* In2Ga2AsN3 (space group #6): PET-MAD-S 1.6 (machine-learned potential) VRH shear modulus G 55.22 GPa, Hill-averaged Young's modulus 143.5 GPa, frequency of the highest optical mode at Γ in the computed cell 573.9 cm⁻¹, mixing enthalpy with respect to Pmc21 InGaN2 and Pmc21 InGaAs2 232.7 meV per atom
* Sb3GaSe2Te4 (space group #8): PBE+D3(BJ) cell volume per atom 28.5 Å3/atom
* NiO (space group #166): PBE maximum local spin moment 1.351 Bohr magnetons [measured: ordered moment 1.8 μB (NaCl type, rhombohedrally distorted, for Ni)]
* TiWCS (space group #187), Ta-for-W substitution (Ta_W), 1 in 8: PBEsol density of electronic states g(E) within roughly 0.4 eV on either side of the Fermi level 0.429 states/eV per atom
* Al3Ga3Sb2As4 (space group #156): PET-OMAD-S (machine-learned potential) C44 30.14 GPa, frequency of the highest optical mode at Γ in the computed cell 354.9 cm⁻¹
* Na2K2H3Cl (space group #139): MACE-MPA-0 (machine-learned potential) frequency of the highest optical mode at Γ in the computed cell 807.0 cm⁻¹
* FeI2 (space group P-3m1): LDA density of electronic states g(E) within roughly 0.4 eV on either side of the Fermi level 1.147 states/eV per atom, electron spin polarization in an energy window around EF -75.03 %, maximum local spin moment 3.409 Bohr magnetons [measured: ordered moment 3.7 μB (for Fe)]
* rock salt LiBr (001) surface (space group #225), 13.5 Å film: LDA ionization potential 6.69 eV
* In2AlP2As (space group #8): r2SCAN+D3(BJ) (remark: doubtful: it includes the strain energy of another functional's geometry) enthalpy of formation -0.45 eV per atom
* body-centered tetragonal ZnO, neutral interstitial Li atom (Li_i), 32-atom cell, from the pure elements: r2SCAN defect formation energy -0.38 eV
* NaLiNb2O6 (space group #146): HSE06@PBE computed widest gap in the density of states around EF 5.130 eV, computed gap between the highest occupied and lowest unoccupied levels 5.130 eV
* Al (10-11) surface (space group #166), 17.5 Å film: PET-OMat-S (machine-learned potential) E_surf 0.70 J/m² [measured: Al (fcc, Fm-3m): mean surface energy 1.1 J/m²]
* Bi2Sb2SeTe5, neutral Bi vacancy in a sheet, 20-atom cell, from the pure elements: LDA (remark: doubtful: it includes the strain energy of another functional's geometry) defect formation energy 2.14 eV
* TaNbTe8 (space group P422), (100) surface, 6.5 Å film: PBEsol E_surf 0.18 J/m²
* AsSbSe3 (space group #62), Mg-for-Sb substitution (Mg_Sb), 1 in 8: SevenNet-l3i5 (machine-learned potential) (remark: doubtful: it includes the strain energy of another functional's geometry) substitution energy -1.51 eV
* TiCrS2 (10-10) surface (space group #164), 11.7 Å film: PBE E_vac − EF 4.46 eV